DFT results

We ran r2SCAN+U on strontium cobalt tungstate (Sr2CoWO6) (C2/m) and found that its largest spin moment within a sphere is 2.62 μB. In experiments on Sr2CoWO6 (P21/c), the ordered moment is 2.35 μB (powder, for Co, 4 K, neutron diffraction).
When FeSbO2At (P21/m) is calculated with r2SCAN+rVV10, the largest spin moment within a sphere is 3.25 μB.